Simulation summary

[r2SCAN meta-GGA] tetragonal Co2KGe2 (I4/mmm): modulus of elasticity in shear = 26 GPa, Young's modulus E = 51 GPa
[r2SCAN+rVV10] ZrAg5As2 (P21/m), no spin: mean atomic volume = 18.1 Å³/atom
[r2SCAN+rVV10] orthorhombic NiS (Pmma): mean atomic volume = 16.8 Å³/atom; vs experimental value: NiS (R3m): volume 13.96 Å³/atom (diffraction)
[r2SCAN+U] triclinic VAg3CaO4 (P-1), spin polarization neglected: mass density = 6.28 g/cm^3, electronic DOS g(EF) = 0.059 per eV per atom